Computed values

Crystal & Space group & Case & Theory & Remark & Result & experimental value \\
\hline
rutile HfO2 & P42/mnm & - & HSE & - & calculated band gap 5.7 eV & HfO2 (phase not stated): band gap = 6.0 eV \\
trigonal In3GaN4 & P3m1, trigonal & - & PET-MAD-S 1.6 (machine-learned potential) & - & energy relative to the P2/m structure -250.6 meV/atom & - \\
orthorhombic GeSb2STe3 & Imm2, orthorhombic & - & mBJ & doubtful: so small a gap may close between the k-points & calculated band gap 0.0 eV & - \\
cubic Ni3Fe & Fm-3m, cubic & - & r²SCAN & doubtful & density of states within about 0.2 eV of the Fermi level 0.904 states/eV per atom; spin polarisation near the Fermi level -66.61 % & - \\
WMo3S8 & Pmm2 & +2% biaxial strain in the (010) plane, other dimensions held & HSE06@PBE & - & calculated band gap 1.1 eV & - \\
monoclinic Ge4STe3 & Pm, monoclinic & - & rev-vdW-DF2 & - & energy of formation -0.1 eV/atom & - \\
orthorhombic HfWO5 & Pmc21, orthorhombic & - & GGA-PBEsol & - & volume 19 Å³/atom & - \\
Sn4PbGe5 & R3m & - & r²SCAN & - & energy of formation 0.1 eV/atom & - \\
TiN & - & - & GGA-PBEsol & without LO-TO splitting & top optical phonon 536 cm-1 & - \\
orthorhombic TaNbP2 & Pmm2, orthorhombic & - & GGA-PBEsol & - & lattice constant a 3.286 Å; lattice constant b 3.317 Å; lattice constant c 5.693 Å; density 8.986 g/cm³; mean distance to the nearest neighbour 2.519 Å & - \\
hexagonal Lu2GaScO6 & P-6m2, hexagonal & - & DFT-LDA & - & density 7.672 g/cm³; mean distance to the nearest neighbour 2.012 Å; lattice constant a 3.447 Å; lattice constant c 11.79 Å; mean distance from the Sc site to its 5 nearest neighbours 2.014 Å & - \\
La2CoCuSb4 & P-4m2 & -1.5% biaxial strain in the (001) plane & MACE-MPA-0 (machine-learned potential) & - & energy relative to the unstrained cell 4.090 meV/atom; mean in-plane stress, positive in tension -1.760 GPa & - \\
tetragonal CsKNO8Br & I-4m2, tetragonal & on the lattice of CsKNO8I & GGA-PBE & doubtful: the average over energy may be far from the value at the Fermi level itself, and can even change the other way & density of states within about 0.4 eV of the Fermi level 0.639 states/eV per atom & - \\
tetragonal B12PbSi & P4/mmm, tetragonal & - & PET-MAD-S 1.6 (machine-learned potential) & - & elastic constant C11 370.1 GPa; elastic constant C12 46.46 GPa; elastic constant C13 43.75 GPa; elastic constant C33 366.0 GPa; elastic constant C44 -19.49 GPa & - \\
Sr2HfGeO6 & Fm-3m & - & r²SCAN & - & calculated band gap 5.3 eV & - \\
cubic Pb4Te3Se & Pm-3m, cubic & - & MACE-MPA-0 (machine-learned potential) & - & energy of formation -0.4 eV/atom & - \\
rhombohedral GaLaO3 & R-3c, rhombohedral & +2.4% biaxial strain in the (0001) plane & HSE06@PBE & - & calculated smallest direct gap 4.399 eV & unstrained GaLaO3 (Pnma): band gap = 4.4 eV \\
trigonal InBAlN3 & P3m1, trigonal & - & PET-OMat-S (machine-learned potential) & without LO-TO splitting & top optical phonon 1159 cm-1 & - \\
tetragonal Al3As2Sb & I-4m2, tetragonal & -1% biaxial strain in the (001) plane & GGA-PBE & - & volume 25 Å³/atom & - \\
trigonal MgZnSSe & P3m1, trigonal & at 1.5 GPa & r²SCAN & - & hole mass (harmonic mean over directions) 0.454 m_e & - \\
wurtzite AlSb & P63mc, hexagonal & +1% biaxial strain in the (10-10) plane & PET-OMat-S (machine-learned potential) & - & energy relative to the unstrained cell 1.859 meV/atom; mean in-plane stress, positive in tension 0.950 GPa & - \\
rhombohedral Ca2Au3Sb3O8 & R32, rhombohedral & on the lattice of Sr2Au3Sb3O8 & GGA-PBE & - & mean distance to the nearest neighbour 2.248 Å; mean distance from the Ca site to its 8 nearest neighbours 2.748 Å & - \\
Cu2CdSnO4 & P312 & +3% biaxial strain in the (10-10) plane, other dimensions held & GGA-PBEsol & - & mean distance to the nearest neighbour 1.948 Å; shortest distance from O to its first shell of neighbours 1.823 Å; longest distance from O to its first shell of neighbours 1.903 Å & - \\
MgHgSeTe & Pmm2 & - & r²SCAN & - & volume 31 Å³/atom & - \\